Computed values

formula & symmetry & case & method & remark & result & experiment \\
\hline
GaAlO3 & R32 & - & r2SCAN & - & energy of formation -2.68 eV/atom & - \\
Ni6CuAg2In3 & P-6m2 & - & PET-OMat-S (machine-learned potential) & - & shear modulus (Hill average) 35.48 GPa; Young's modulus (Hill average) 95.98 GPa; elastic constant C11 145.2 GPa; elastic constant C12 81.83 GPa; elastic constant C13 84.43 GPa; elastic constant C33 194.1 GPa & - \\
WC-type niobium nitride & - & N-site O, +1.5% biaxial strain in the (0001) plane, 1/18 doping & PBE & - & density of states within about 0.4 eV of the Fermi level 0.106 states/eV per atom & - \\
Al2PAs & R3m & (11-20) surface, 3.9 Å film & HSE06@PBE & - & ionization energy 6.33 eV & - \\
CaCu5-type SrCu₅ & #191 & - & PBEsol & - & volume 15.3 Å³/atom & volume 16.21 Å³/atom (diffraction) \\
InSbSTe2 & R3m & sheet, 1 layer & LDA & doubtful & ionization energy 5.69 eV & - \\
SnBiSbSe4 & R3m & sheet, 1 layer & PBE0 & - & calculated smallest direct gap 1.700 eV & - \\
zinc blende hafnium nitride & - & - & PBEsol & - & density of states within about 0.4 eV of the Fermi level 0.334 states/eV per atom & - \\
ThCd₂ & #191 & - & PBEsol & - & energy of formation -0.20 eV/atom & - \\
ordered In₀.₅Ga₁.₅BP₃ & #156 & neutral P monovacancy (site 1 of 6), 36-atom host supercell, chemical potentials taken from the elemental phases & PBEsol & - & defect formation energy 2.44 eV & - \\
ordered Si₀.₅Ge₀.₃₇₅Sn₀.₁₂₅ & #6 & +0.75% biaxial strain in the (100) plane, indexed on the ordered cell & r2SCAN & - & calculated gap between filled and empty levels 0.000 eV & - \\
SnPt₂S₃Se₃ & #8 & isolated sheet, thickness of 2 layers & LDA & - & calculated band gap 0.58 eV & - \\
gallium antimonide (GaSb) & #123 & (110) face, thickness t = 5.8 Å & PBE & doubtful & density of states within about 0.2 eV of the Fermi level 0.353 states/eV per atom & - \\
ordered Hf₀.₅Zr₀.₅N & #187 & (112̄0) face, thickness t = 6.3 Å & PBEsol & - & work function 3.77 eV & - \\
HfO2 & P42/nmc & (100) surface, 9.0 Å film & PBE0@PBE & - & ionization energy 6.62 eV & - \\
ScGaAlN₃ & #156 & - & PBE & - & lattice constant a 3.051 Å; lattice constant c 7.392 Å & - \\
Ru2Ni & P-3m1 & (11-20) surface, 6.6 Å film & PBE & doubtful: it includes the strain energy of another functional's geometry & surface energy 2.49 J/m2 & - \\
beta-PbO & Pbcm & sheet, 1 layer & HSE06+D3(BJ) & - & electron affinity 1.73 eV & - \\
ordered Cd₀.₇₅Hg₀.₂₅S₀.₂₅Se₀.₇₅ & #160 & - & Stillinger-Weber (force field) & - & bulk modulus 55 GPa & - \\
ordered Cd₀.₇₅Zn₀.₂₅Se₀.₂₅S₀.₂₅Te₀.₅ & #8 & - & r2SCAN & - & bulk modulus 50 GPa & - \\
Ta₂Co & #140 & (101) face, thickness t = 3.9 Å & revPBE & - & density of states within about 0.2 eV of the Fermi level 1.271 states/eV per atom & - \\
calcium magnesium silicide (CaMgSi) & #62 & Ca-site Y, 1-in-8 replacement & MACE-MPA-0 (machine-learned potential) & - & substitution energy -0.18 eV & - \\
sinoite (disilicon dinitride oxide) & - & - & r2SCAN & - & lattice constant a 8.888 Å; lattice constant b 5.501 Å; lattice constant c 4.856 Å; density 2.803 g/cm³; mean distance to the nearest neighbour 1.663 Å; shortest distance between two atoms 1.625 Å & a = 8.891, b = 5.478, c = 4.83 Å (diffraction, on the paper's own axes), density 2.81 g/cm³ (orthorhombic, theoretical density) \\
ordered InTe₀.₂₅Se₀.₂₅S₀.₅ & #8 & isolated sheet, 1L & LDA & doubtful & ionization energy 5.67 eV & - \\